Compound, Symmetry, Case, Functional, Remark, Result, measured
rhombohedral HfZrTi2N4, "R3m, #160", -, WC, -, average DOS within approximately ±0.2 eV of the Fermi level 0.353 states/eV per atom, -
wurtzite gallium mononitride, -, -2.4% uniaxial strain along [1-100], PET-OMAD-S (machine-learned potential), -, E_strained − E_unstrained 5.737 meV/atom; stress along the uniaxial loading direction (positive for tension) -6.543 GPa, -
orthorhombic lithium gadolinium tetrafluoride, "Cmcm, #63", -, PBE+U, -, E_form -3.99 eV per atom, -
monoclinic HfMoZrWO8, "P2, #3", -, r²SCAN, -, computed bandgap 0.00 eV, -
monoclinic SnSi4Ge5, "Cm, #8", -, GFN1-xTB (tight binding), without LO-TO splitting, maximum zone-center phonon frequency (no LO-TO splitting) 345 cm-1, -
trigonal MgZnSe2, "P3m1, #156", -, PBEsol+U, -, hole effective mass mh* harmonically averaged over directions 0.351 m_e; G_VRH 19.03 GPa; E_VRH 51.13 GPa; single-crystal elastic constant C11 81.58 GPa; single-crystal elastic constant C12 43.05 GPa, -
AgGaSSe, R3m, -, LDA, -, average DOS within approximately ±0.2 eV of the Fermi level 0.344 states/eV per atom, -
SnSi9, Cm, -, PBE, -, atomic volume 21.8 Å³ per atom, -
Bi3SbTe6, -, "two-dimensional (2D) nanosheet, +2% uniaxial strain along a shortest lattice vector, other dimensions held", HSE06@PBE, -, computed min. direct gap 1.550 eV, -
monoclinic In2GeSiO7, "Cm, #8", -1% biaxial strain in the (001) plane, PBE+D3, -, hole effective mass mh* harmonically averaged over directions 1.991 m_e, -
TaNbVN3, P3m1, -, LDA, -, computed bandgap 0.00 eV, -
wurtzite indium monophosphide, -, -, AM05, -, single-crystal elastic constant C33 126.2 GPa; single-crystal elastic constant C44 26.92 GPa; Poisson's ratio (Voigt–Reuss–Hill average) 0.284; Vickers hardness (empirical model) 4.858 GPa; longitudinal wave velocity of the polycrystalline aggregate 4.781 km s⁻¹; vt (polycrystal) 2.626 km s⁻¹, "InP (F-43m): Poisson's ratio = 0.292 (isotropic average of measured elastic constants), microindentation hardness = 540 kgf/mm², or 5.3 GPa, longitudinal speed of sound = 5.13 km/s, transverse speed of sound = 3.08 km/s"
hexagonal LaCrGe3, "P6_3/mmc, #194", +3% biaxial strain in the (10-10) plane, PET-OMat-S (machine-learned potential), -, atomic volume 20.2 Å³ per atom, "unstrained LaCrGe3 (P63/mmc): volume = 19.20 Å³/atom (295 K, diffraction)"
hexagonal MoSeTe, "P-6m2, #187", -, PW91, doubtful, hole effective mass mh* harmonically averaged over directions 0.966 m_e, -
monoclinic Ag5CuSn2, "Pm, #6", -2.4% uniaxial strain along [001], PBE, -, atomic volume 18.5 Å³ per atom, -
cubic strontium titanium trioxide, "Pm-3m, #221", -0.8% uniaxial strain along [110], GW (G0W0 from PBE), -, computed min. direct gap 3.635 eV, unstrained SrTiO3 (Pm-3m): smallest direct gap = 3.85 eV (spectroscopic ellipsometry at room temperature)
monoclinic Ga2Al2P3As, "Pm, #6", -, GW (G0W0 from PBE), -, computed min. direct gap 1.951 eV, -
smithsonite (zinc(II) carbonate), -, -, r²SCAN, -, CBM effective mass 0.69 m_e, -
MoReS3Se, P3m1, +1.2% biaxial strain in the (0001) plane, PBE+D3(BJ), -, atomic volume 17.9 Å³ per atom, -
monoclinic Co2RhO4, "Cm, #8", -, PBE+U, -, E_form -1.16 eV per atom, -
tetragonal La2AgZnSb4, "P-4m2, #115", -, PBE, -, calculated density 7.299 g/cm³; average nearest-neighbor distance 3.055 Å; a 4.464 Å; length of lattice vector c 10.71 Å; average distance from the Zn site to its 8 nearest neighbors 3.012 Å, -
W2MoReS8, P-6m2, +4.5% shear strain between [1-100] and [11-20], rev-vdW-DF2, -, computed bandgap 0.00 eV, -
Ca2FeH6, Fm-3m, -, MACE-MPA-0 (machine-learned potential), -, G_VRH 49.01 GPa; E_VRH 119.1 GPa; single-crystal elastic constant C11 154.8 GPa; single-crystal elastic constant C12 27.13 GPa; single-crystal elastic constant C44 41.02 GPa; Poisson's ratio (Voigt–Reuss–Hill average) 0.215, -
cubic rubidium trifluorocadmate, "Pm-3m, #221", -, LDA, doubtful, hole effective mass mh* harmonically averaged over directions 0.847 m_e, -